Computed values

Within PBE, Ca$_{2}$Sb in I4/mmm (in the unit cell of Ca$_{2}$Bi) (remark: doubtful) is found to have a shear modulus (Hill average) of 22.99 GPa, a Young's modulus (Hill average) of 54.25 GPa, an elastic constant C11 of 52.09 GPa, an elastic constant C12 of 11.43 GPa, an elastic constant C13 of 14.06 GPa and an elastic constant C33 of 75.05 GPa.
Within PBEsol+D3(BJ), magnesium orthosilicate in Fd-3m is found to have a computed smallest direct gap of 5.077 eV. In experiments on Mg2SiO4 (forsterite, olivine, Pnma), the band gap is 8.8 eV (approximate).
VTiNb$_{2}$O$_{8}$ in Cm (-2.4% equibiaxial strain in (001)) was studied in PBEsol, where its lattice constant a equals 11.94 Å, its lattice constant b equals 3.807 Å, its lattice constant c equals 6.678 Å, its density equals 4.702 g/cm³, its mean distance to the nearest neighbour equals 1.875 Å and its shortest distance from V to its first shell of neighbours equals 1.848 Å.
Ga$_{6}$P$_{2}$AsSb$_{3}$ in Pmm2 was studied in PBEsol, where its shear modulus (Hill average) equals 37.58 GPa, its Young's modulus (Hill average) equals 94.11 GPa, its Poisson's ratio (Hill average) equals 0.252, its Vickers hardness (empirical estimate) equals 5.674 GPa, its longitudinal speed of sound in a polycrystal equals 4.673 km/s and its transverse speed of sound in a polycrystal equals 2.690 km/s.
Within PBE, Sc2Ge2S5 in P-3m1 (remark: doubtful: it includes the strain energy of another functional's geometry) is found to have a formation energy of -1.16 eV per atom.
Within PBEsol, barium yttrium tantalate in P4/mmm is found to have a volume of 14.9 Å³ per atom.
IrCaS$_{2}$O in Cmcm (external pressure of 5 GPa) was studied in r²SCAN0, where its computed band gap equals 0.00 eV.
Within PBE, NiRu$_{3}$ in Pmmm (+1% equibiaxial strain in (001)) is found to have a volume of 13.4 Å³ per atom.
Within PBEsol, Pb2SbNbO6 in Pmm2 is found to have a formation energy of -1.70 eV per atom.
Within PBEsol, α-VSr$_{2}$O$_{4}$ in I4/mmm (+0.75% equibiaxial strain in (110)) is found to have a computed band gap of 0.00 eV. Experimentally, VSr2O4 (I4/mmm) has a band gap of 0.2 eV (film, optical conductivity).
Within PBEsol, CsCl-type CsI in Pm-3m is found to have a bulk modulus of 13 GPa. As measured, CsI (Pm-3m) has a bulk modulus of 12.6 GPa (CsCl type, 286 K, adiabatic, from single-crystal constants, ultrasonic pulse).
dolomite-type SrB2SnO6 in R-3 (+3% biaxial strain in the (0001) plane) was studied in PBE, where its strain normal to the (0001) plane equals -3.379 %.
Within PET-OMAD-S (machine-learned potential), β-lithium aluminide (uniaxial strain ε = +3% along [001]) is found to have a lowest optical phonon at the zone centre (negative if imaginary) of 252.8 cm⁻¹.
Within rigid-ion Morse (force field), zinc metasilicate in Imm2 (uniaxial strain ε = -1% along [010]) is found to have an energy relative to the unstrained cell of 0.685 meV/atom and a uniaxial stress, positive in tension of -2.412 GPa.
Within GW (G0W0 from PBEsol), rhombohedral BaTiO3 in R3m (-2% biaxial strain in the (0001) plane) is found to have a computed band gap of 4.12 eV. In the lab, unstrained BaTiO3 (perovskite, P4mm) shows a band gap of 3.3 eV (approximate).
Within SevenNet-0 (machine-learned potential), Cu2CdHfO4 in I4mm is found to have a volume of 12.2 Å³ per atom.
VTiMoNbSi$_{4}$ in Pmm2 (-2.4% equibiaxial strain in (010)) was studied in LDA, where its volume equals 13.8 Å³ per atom.
VTiHfN$_{3}$ in P3m1 was studied in PET-OMAD-S (machine-learned potential), where its shear modulus (Hill average) equals 140.3 GPa, its Young's modulus (Hill average) equals 356.8 GPa, its elastic constant C11 equals 427.1 GPa, its elastic constant C12 equals 146.7 GPa, its elastic constant C13 equals 201.5 GPa and its elastic constant C33 equals 395.2 GPa.
AlGa$_{2}$N$_{3}$ in R3 was studied in rVV10, where its volume equals 11.6 Å³ per atom.
InCuO in Cmme was studied in PBE (remark: doubtful: it relaxed to a cell whose proportions differ from the given one's by over 8%), where its density of states within about 0.4 eV of the Fermi level equals 0.135 states/eV per atom.
Within PET-OMat-S (machine-learned potential), a free-standing 2D crystal of WTaTe$_{4}$ (under an in-plane biaxial strain of +3%) is found to have an energy relative to the unstrained cell of 14.84 meV/atom and a mean in-plane stress, positive in tension of 2.048 N/m.
Within PBE+U, Cr$_{2}$Ni$_{2}$SrO$_{8}$ in P1 is found to have a volume of 12.2 Å³ per atom.
Within PBE0@PBE, SnCsClIBr in P4/mmm (uniaxial strain ε = +2.4% along [100]) is found to have a computed band gap of 1.44 eV.
Within optB86b-vdW, Zn$_{3}$MgSSe$_{2}$Te in Pm is found to have a volume of 24.5 Å³ per atom.
Ge$_{5}$Si in P-3m1 (ε$_{biax}$ = -3% in the (0001) plane, all other strains zero) was studied in PBEsol (remark: without LO-TO splitting), where its highest zone-center phonon equals 416 cm⁻¹.
CaCuSe2 in P4/mmm was studied in PBEsol (remark: without LO-TO splitting), where its highest zone-center phonon equals 249 cm⁻¹.
Within PBE, Al$_{2}$Ga$_{3}$ScN$_{6}$ in Cm (uniaxial strain ε = +1.5% along [100]) is found to have a computed band gap of 2.58 eV.
WTiS$_{3}$Se in P3m1 was studied in LDA (remark: doubtful), where its density of states within about 0.2 eV of the Fermi level equals 0.277 states/eV per atom.
Within rev-vdW-DF2, molybdenum trioxide in Cmcm (+2% equibiaxial strain in (010)) is found to have a longest distance from Mo to its first shell of neighbours of 1.679 Å and a strain normal to the (010) plane of -2.483 %.
Within HSE06, MgCdZnO3 in P3m1 is found to have a computed band gap of 1.30 eV.
Within r²SCAN+rVV10, TaWSeTe$_{3}$ in P3m1 is found to have a density of states within about 0.2 eV of the Fermi level of 0.497 states/eV per atom.
Within PET-OMAD-S (machine-learned potential), PtAu in P-6m2 is found to have a volume of 16.0 Å³ per atom.